MVS predicts that Co2FeAl (Fm-3m) (-3.6% uniaxial strain along [001], other dimensions held) has a net moment of 1.32 μB/atom. In experiments on unstrained Co2FeAl (L2_1 Heusler, partly disordered, Fm-3m), the saturation moment per atom is 1.323 μB (SQUID magnetometry). DFT-r2SCAN gives rhombohedral RuAuF6 (No. 148) (remark: not the ground state) a net moment of 0.38 μB/atom. DFT-HSE06 gives Ti5Co (P4/mmm) a net moment of 0.00 μB/atom. DFT-r2SCAN predicts that tetragonal Mn2CdZnO4 (No. 121) (at the lattice parameters of Mg2CdZnO4) has a net moment of 1.25 μB/atom.